First-principles data

Within rev-vdW-DF2, monoclinic GaSe6Cl3 in Cm is found to have a volume of 34.2 Å³/atom. Within r2SCAN+U, FeMoO4(OH) in C2/c is found to have a formation energy of -1.69 eV/atom. triclinic PbFe4S7 in P1 was studied in r2SCAN, where its magnetic moment equals 0.00 μB/atom. orthorhombic Na6CuPd2O6 in Cmmm was studied in r2SCAN (remark: the magnetic order is undecided), where its largest atomic moment equals 0.61 μB, its magnetisation equals 0.05 T and its lead of parallel spins over the best other order equals 0.0 meV per magnetic atom. CrAs in P63/mmc was studied in r2SCAN, where its formation energy equals -0.40 eV/atom. rhombohedral K2PbGeO4 in R3m was studied in r2SCAN, where its density equals 4.80 g/cm³ and its cohesive energy equals 4.19 eV/atom. monoclinic CuCrF6 in P2/c (transition: Néel) was studied in r2SCAN disordered spins, mean field, where its mean-field Néel temperature from disordered spins equals 600 K. cubic Rb2LiYF6 in Fm-3m was studied in HSE06, where its theoretical least direct gap equals 9.22 eV, its density equals 3.97 g/cm³ and its energy above competing phases equals 33 meV/atom. Within r2SCAN, cubic NiB in P2_13 is found to have a magnetic moment of 0.00 μB/atom. rhombohedral RbBiTe2 in R-3m was studied in PBE, where its volume equals 40.0 Å³/atom. Within HSE06 (with PBE's spin-orbit coupling added), rhombohedral Sc3RhO6 in R-3 (gap: HSE06, wavelength: 589, thickness: 500) is found to have a theoretical excess of the least direct gap over the band gap with spin-orbit coupling of 0.00 eV. Within r2SCAN+U, Li2NiF5 in Immm is found to have a formation energy of -2.53 eV/atom. Within r2SCAN, V6GeSb in Pm-3 is found to have a formation energy of -0.32 eV/atom. Within r2SCAN+rVV10, monoclinic Na5P3S10 in C2 is found to have a formation energy of -0.84 eV/atom. orthorhombic BaHgSe2 in Amm2 was studied in an optimally tuned hybrid with spin-orbit coupling, where its theoretical band gap equals 2.21 eV. Experiment gives BaHgSe2 (Pmc21) a band gap of 1.56 eV (optical diffuse reflectance spectroscopy). Within r2SCAN, TlAuF4 in P31 is found to have a volume of 18.6 Å³/atom. Within r2SCAN+U, orthorhombic CsKMn3Al2O9 in Cmcm is found to have a theoretical least direct gap of 1.77 eV. ThNi in Pnma was studied in r2SCAN, where its formation energy equals -0.39 eV/atom. Within r2SCAN+rVV10, SrCr2O4 in P21/m is found to have a formation energy of -2.73 eV/atom. Within r2SCAN, monoclinic Pd5Pb3 in C2/c is found to have a volume of 19.0 Å³/atom. Within r2SCAN+rVV10, molysite (FeCl3) is found to have an exfoliation energy of 12.7 meV/Å². cubic ScMgRuAu in F-43m was studied in r2SCAN, where its shear modulus equals 50 GPa and its Young's modulus equals 133 GPa. Within r2SCAN, purple plague (AuAl2) is found to have a volume of 18.1 Å³/atom. In the lab, AuAl2 (Fm-3m) shows a volume of 18.00 Å³/atom (diffraction). monoclinic Mg2Mn3ReO8 in C2/m was studied in r2SCAN, where its magnetic moment equals 0.43 μB/atom. Within r2SCAN+U+rVV10, monoclinic KCrCl3 in C2/c is found to have a largest atomic moment of 3.47 μB, a magnetisation of 0.39 T and a lead of parallel spins over the best other order of 7 meV per magnetic atom. wurtzite MgS in P6_3mc was studied in DD-RSH-CAM, where its theoretical band gap equals 5.60 eV. Within r2SCAN, tetragonal KCuHgS2 in I-4m2 is found to have a volume of 22.4 Å³/atom. rhombohedral Ba2Ag9Al8 in R-3m was studied in r2SCAN, where its formation energy equals -0.18 eV/atom. Within r2SCAN, rhombohedral LiMgTiRuO6 in R3 is found to have a density of 4.56 g/cm³, an energy above competing phases of 44 meV/atom and a cohesive energy of 5.45 eV/atom. CuIn3SnP4 in R3m was studied in r2SCAN+rVV10, where its bulk modulus equals 64 GPa. Within r2SCAN+D3, triclinic MgSO4·5H2O in P-1 is found to have a formation energy of -1.39 eV/atom. orthorhombic InThF7 in Pmmm was studied in HSE06, where its volume equals 17.2 Å³/atom.